First-principles data

compound	theory	remark	highest zone-center phonon frequency [cm-1]	measured
AlNb₂C MAX phase	PET-OMAD, harmonic, on a structure that the potential relaxed and DFT didn't	without LO-TO splitting	648	-
B1 BaO	revTPSS	without LO-TO splitting	91	highest zone-centre phonon = 146 cm⁻¹ (infrared TO mode)
mohite (SnCu₂S₃)	PBE+D3	without LO-TO splitting	349	-
trigonal ZrLi₂F₆	PBE0	without LO-TO splitting	580	-